The (100) surface of GaIn5As2Sb4 (C2, no. 5) (20.1-Å-thick slab) was studied in LDA, where its theoretical band-gap energy equals 0.00 eV. The (0001) surface of Ta (P6_3/mmc, no. 194) (13.7-Å-thick slab) was studied in r²SCAN+D3(BJ)+SOC, where its theoretical band-gap energy equals 0.00 eV. As measured, bulk Ta (Im-3m) has a band gap of 0 eV (a metal, no gap).